Calculated properties

Formula & Space group & System & observed & Theory & Remark & Result \\
\hline
CrAg$_5$F$_8$ & No. 166 & - & - & PBE+U & - & net moment 0.21 μB per atom \\
2H-InCuO$_2$ & No. 194 & - & InCuO2 (R-3m): volume 13.60 Å³/atom (diffraction) & DFT (LDA) & - & volume 13.4 Å³ per atom \\
NaK$_2$AsCl$_6$ & No. 225 & under an applied pressure of 4 GPa & - & r2SCAN+D3(BJ) & - & volume 23.8 Å³ per atom \\
wurtzite AlN & No. 186 & +1.2% (0001) biaxial strain & unstrained AlN (wurtzite, P63mc): band gap 6.2 eV (298 K) & GW (G0W0 from PBE) & - & computed smallest direct gap 5.688 eV \\
MgCaCl$_4$ & No. 12 & - & - & PBE+D3 & - & energy of formation -2.20 eV per atom \\
Cd2AsI & P3m1 & - & - & PET-OMAD-S+D3(BJ) (machine-learned potential) & - & elastic constant C44 2.62 GPa; Poisson's ratio (Hill average) 0.377 \\
In$_8$P$_5$As$_3$ & No. 6 & uniaxial [100] strain of +2.4% & - & DFT-PBE & - & lattice constant a 7.161 Å; lattice constant b 8.484 Å; lattice constant c 7.357 Å; density 4.822 g/cm³; mean distance to the nearest neighbour 2.602 Å; shortest distance from As to its first shell of neighbours 2.656 Å \\
CoCd$_3$S$_4$ & No. 38 & - & - & DFT-PBE & doubtful & computed band gap 0.33 eV \\
Ge$_2$ZnO$_3$ & No. 12 & - & - & HSE06@PBE & - & computed smallest direct gap 3.139 eV \\
ZrTiS$_3$Se & No. 156 & - & - & PBE+D3(BJ) & - & density 4.139 g/cm³; mean distance to the nearest neighbour 2.506 Å; lattice constant a 3.538 Å; lattice constant c 11.63 Å; mean distance from the Zr site to its 6 nearest neighbours 2.538 Å \\
HgSbSeS$_2$ & - & atomically thin sheet, +1.6% in-plane biaxial strain & - & DFT-PBEsol & - & energy relative to the unstrained cell 1.872 meV/atom; mean in-plane stress, positive in tension 0.519 N/m \\
GeSi$_5$ & No. 156 & - & - & PET-OMat-S (machine-learned potential) & - & energy of formation 0.01 eV per atom \\
GaInSe$_2$ & No. 186 & -1.5% (0001) biaxial strain & - & r2SCAN+rVV10 & - & volume 26.4 Å³ per atom \\
PdNaCsI$_2$Br$_4$ & No. 119 & - & - & DFT-r2SCAN & - & computed smallest direct gap 0.859 eV \\
CrH2 & Fm-3m & - & - & DFT-PBE & not the ground state & elastic Debye temperature 814.9 K \\
Sn4SSeTe6 & P3m1 & - & - & DFT-PBEsol & - & computed band gap 0.00 eV \\
HfSiO$_4$ & No. 187 & (10-10) biaxial strain, ε$_∥$ = +2%, ε$_⊥$ = 0 & - & DFT-r2SCAN & - & mean distance to the nearest neighbour 1.715 Å; shortest distance from O to its first shell of neighbours 1.629 Å; longest distance from O to its first shell of neighbours 1.969 Å \\
TiSSe & - & sheet, +1% biaxial strain in its plane & - & DFT-PBEsol & - & work function 5.48 eV \\
B2 ZnAu & No. 221 & under an applied pressure of 5 GPa & ZnAu (Pm-3m) at ambient pressure: volume 15.58 Å³/atom (diffraction) & DFT-r2SCAN & - & volume 15.2 Å³ per atom \\
ZnHgBa$_2$O$_4$ & No. 123 & (001) biaxial strain, ε$_∥$ = +2%, ε$_⊥$ = 0 & - & DFT-PBE & - & lowest optical phonon at the zone centre (negative if imaginary) 38.43 cm⁻¹ \\
Zn$_2$AgCo & No. 123 & +0.5% (001) biaxial strain & - & DFT-PBE & doubtful & density of states within about 0.2 eV of the Fermi level 0.499 states/eV per atom \\
SnHfSr$_2$O$_6$ & No. 123 & - & - & DFT (LDA) & - & computed smallest direct gap 3.299 eV \\
Ti2MoRu3 & P4/mmm & - & - & DFT-PBEsol & - & volume 14.2 Å³ per atom \\
wolframite-type ScTaO4 & P2/c & - & - & DFT-PBE & - & energy relative to the P-4m2 structure -154.0 meV/atom \\